CdPb$_{2}$S$_{3}$ (Immm) was studied in PBEsol (remark: doubtful), where its electron effective mass m* equals 0.19 mₑ. Within r²SCAN, HfWO5 (Pm) (+1% biaxial strain in the (001) plane) (remark: doubtful) is found to have an electron effective mass m* of 1.11 mₑ. RhCs$_{3}$F$_{6}$ (C2/m) was studied in PBEsol, where its E$_{form}$ equals -2.34 eV per atom. Within rev-vdW-DF2, zirconium molybdate (P-3m1) (uniaxially strained by +2% along [1-100]) is found to have a cell volume per atom of 16.0 Å³/atom. Experimentally, unstrained ZrMo2O8 (C2/c) has a volume of 13.00 Å³/atom (diffraction). Cs$_{2}$SiH$_{6}$ (Fm-3m) (uniaxial [001] strain of +2%, laterally clamped) was studied in r²SCAN, where its ΔE vs. the undeformed cell equals 0.410 meV atom⁻¹ and its applied uniaxial stress (σ > 0 for tension) equals 0.555 GPa. Within HSEsol, Sb$_{2}$S$_{2}$Se (R-3m) is found to have a computed band gap of 0.81 eV. In experiments on Sb2S2Se (alloy, Pnma), the band gap is 1.42 eV (film, optical transmission). Within HSE03, GaAlBP3 (Cm) (on the lattice of GaAlBAs3) is found to have a computed band gap of 1.55 eV. Within PBEsol, Mo$_{5}$WTa$_{2}$ (I4/mmm) is found to have a min. optical phonon freq. at Γ (imag. as negative) of 120.1 cm^-1. Within rev-vdW-DF2, ZnS2C2Se6F6 (R-3) is found to have an E$_{form}$ of -0.65 eV per atom. AgAuCl$_{6}$ (P312) (+0.75% equibiaxial strain in (0001)) was studied in r²SCAN, where its cell volume per atom equals 23.8 Å³/atom. strontium astatide (P-3m1) was studied in HSE06+D3, where its cell volume per atom equals 50.0 Å³/atom. Cd4MgS5 (I-4m2) was studied in PBEsol, where its bulk modulus equals 61 GPa. Within PBEsol, CoTi (Pm-3m) (+1% equibiaxial strain in (110)) is found to have a N(E) within ~0.2 eV of E$_{F}$ of 1.143 states/eV per atom, an average v$_{F}$ of 3.195 10⁵ m/s, an electron spin polarization in an energy window around E$_{F}$ of 11.43 %, a max. atomic spin moment m$_{s}$ of 0.760 Bohr magnetons, a ΔE vs. the undeformed cell of 2.092 meV atom⁻¹ and a mean in-plane normal stress in the tension-positive convention of 2.563 GPa. Within PBEsol, Pt$_{2}$Co$_{3}$W$_{3}$ (Pmm2) is found to have a calculated density of 16.78 g cm⁻³, a mean distance to the closest neighbouring atom of 2.453 Å, a unit-cell edge length a of 4.729 Å, a b of 4.905 Å, a lattice parameter c of 4.771 Å and a ⟨d$_{NN}$⟩ (W site, 14-fold coordination) of 2.791 Å. SnTiSSe$_{3}$ (Cm) was studied in rev-vdW-DF2, where its cell volume per atom equals 23.9 Å³/atom. Cs2Li4ReO6 (P-3m1) (on the lattice of Cs2Li4UO6) was studied in PBEsol (remark: doubtful: two programs disagree under PBEsol), where its max. atomic spin moment m$_{s}$ equals 0.422 Bohr magnetons.